Calculated properties

r2SCAN+D3(BJ) run on C₂INO in P1̄, triclinic, 8 GPa finished: average volume per atom = 14.7 Å3/atom
DFT (r2SCAN) run on VP in P63/mmc, started as wurtzite finished: average volume per atom = 16.3 Å3/atom; vs experiment: volume 13.62 Å³/atom (diffraction)
DFT (r2SCAN) run on SrAg₂PbGe in C2, monoclinic finished: average volume per atom = 24.4 Å3/atom
PET-OMAD-S (machine-learned potential) run on BeHg5Se4Te2 in P3m1 finished: average volume per atom = 28.7 Å3/atom